Calculated properties

Crystal  Symmetry  System  experiment  Method  Remark  Result
CrCoSi₂  P2₁  -  -  MACE-MPA-0 (machine-learned potential)  -  volume 11.6 Å³ per atom
BiYTe₂  P3m1  [11̄00], [0001] shear strain component = +5.4%  -  DFT-LDA  doubtful  density of states within about 0.4 eV of the Fermi level 0.511 states/eV per atom
V₂N  R3̄m  -  -  GGA-PBEsol  -  volume 10.3 Å³ per atom
Pb₃Si₅  Pmm2  uniaxial strain ∥ [100]: -1%  -  r2SCAN meta-GGA  -  lattice constant a 4.018 Å; lattice constant b 4.246 Å; lattice constant c 12.55 Å; density 5.908 g/cm³; mean distance to the nearest neighbour 2.497 Å; shortest distance from Si to its first shell of neighbours 2.384 Å
MoWS₂Te₂  P3m1  at a pressure of 2 GPa  -  GW (G₀W₀@PBE)  -  theoretical smallest direct gap 1.695 eV
Pb₃GeSn₂  Imm2  -  -  MACE-MPA-0 (machine-learned potential)  without LO-TO splitting  highest zone-center phonon frequency 149 cm⁻¹
Fe2PtPd  Cmmm  -  -  EAM (force field)  -  shear modulus (Hill average) 58.09 GPa; Young's modulus (Hill average) 158.4 GPa; Poisson's ratio (Hill average) 0.364; longitudinal speed of sound in a polycrystal 4.531 km/s; transverse speed of sound in a polycrystal 2.097 km/s; elastic Debye temperature 299.2 K
TiZrGe2O8  I-4m2  -  -  r2SCAN+rVV10  -  formation energy -2.64 eV per atom
SnSiO₄  Cmmm  +0.8% (001) biaxial strain  -  rigid-ion Morse (force field)  -  volume 10.2 Å³ per atom
GaBAs2  P-6m2  on the lattice of GaBP2  -  rSCAN  -  theoretical band gap 0.56 eV
AlIn₂N₃  I4̄m2  -  -  r2SCAN meta-GGA  -  volume 13.7 Å³ per atom
Ge₃Si₃N₈  Pm  -2% (001) biaxial strain  -  PBE+D3(BJ)  doubtful  hole mass (harmonic mean over directions) 7.888 m_e
SnGe₄Te₅  Cm  -  -  GGA-PBEsol  doubtful: the gap is so narrow that the bands may be inverted  mean electron effective mass 0.14 electron masses
GeSc₂SeTe₃  Imm2  -0.75% (100) biaxial strain  -  PET-OMat-S (machine-learned potential)  -  energy relative to the unstrained cell 0.834 meV/atom; mean in-plane stress, positive in tension -0.665 GPa
InPt₅Si  P4/mmm  -  -  DFT-LDA  -  lattice constant a 3.929 Å; lattice constant c 7.019 Å; density 17.14 g/cm³; mean distance to the nearest neighbour 2.532 Å
GeBiSbSe₄  I4̄m2  -  -  PET-MAD-S 1.6 (machine-learned potential)  -  lowest optical phonon at the zone centre (negative if imaginary) -147.3 cm⁻¹
TaNbC2  P4/mmm  at 5 GPa  -  GGA-PBE  -  theoretical band gap 0.00 eV
AlNiLa₂O₆  P4/mmm  -  -  MACE-MPA-0 (machine-learned potential)  -  shear modulus (Hill average) 101.8 GPa; Young's modulus (Hill average) 257.5 GPa; elastic constant C11 310.0 GPa; elastic constant C12 121.6 GPa; elastic constant C13 128.0 GPa; elastic constant C33 270.4 GPa
VTaBe₂C₂  P6̄m2  +1.5% (101̄0) biaxial strain, out-of-plane dimension fixed  -  GGA-PBE  -  theoretical band gap 0.00 eV
Al₂Cr₃WC₂  P3m1  -  -  PET-OMat-S (machine-learned potential)  -  volume 11.8 Å³ per atom
BAl₂P₂As  Imm2  -  -  GGA-PBEsol  -  longitudinal speed of sound in a polycrystal 7.547 km/s; transverse speed of sound in a polycrystal 4.352 km/s; elastic Debye temperature 549.2 K
Sr2MnFeO6  P4/mmm  +1.5% biaxial strain in the (001) plane  -  SevenNet-l3i5 (machine-learned potential)  -  energy relative to the unstrained cell 2.573 meV/atom; mean in-plane stress, positive in tension 2.314 GPa
14H-SiC  -  -  SiC (cubic, F-43m): smallest direct gap 6.0 eV (300 K)  PBE0@PBE  -  theoretical smallest direct gap 4.624 eV
cubic GeTe  -  -  volume 26.81 Å³/atom (diffraction)  GGA-PBEsol  -  volume 25.6 Å³ per atom
2H-WS₂  P6₃/mmc  -  highest zone-centre phonon 438.3 cm⁻¹ (powder, 300 K, infrared reflectance)  GFN1-xTB (tight binding)  without LO-TO splitting  highest zone-center phonon frequency 450 cm⁻¹
ReVS₄  -  2D slab, uniaxially strained by +4.5% along a shortest lattice vector, transverse dimensions unchanged  -  optB88-vdW  -  ionization potential 5.58 eV
HfO₂  P4₂/mnm  in the unit cell of RuO₂  unstrained HfO2 (monoclinic, P21/c): smallest direct gap 5.61 eV (powder, 300 K, diffuse reflectance)  DFT-LDA  -  theoretical smallest direct gap 4.457 eV
HfSiO4  P2  +4.5% shear strain between [001] and [010]  -  GGA-PBEsol  -  energy relative to the unstrained cell 1.328 meV/atom; shear stress 0.614 GPa
2H-GaAs  -  -2.4% (0001) biaxial strain  GaAs (P63mc): highest zone-centre phonon 267 cm⁻¹ (nanostructure, Raman scattering at room temperature)  Tersoff (force field)  without LO-TO splitting  highest zone-center phonon frequency 363 cm⁻¹
SnGe₃Si₂N₈  Pm  uniaxial strain ∥ [010]: +1.6%  -  GGA-PBEsol  -  mean electron effective mass 0.30 electron masses
TlMo₆S₈  R3̄  -  -  r2SCAN meta-GGA  -  density of states within about 0.4 eV of the Fermi level 0.573 states/eV per atom
AlSb  R3̄m  -  AlSb (F-43m): volume 28.86 Å³/atom (diffraction)  GGA-PBEsol  -  volume 22.3 Å³ per atom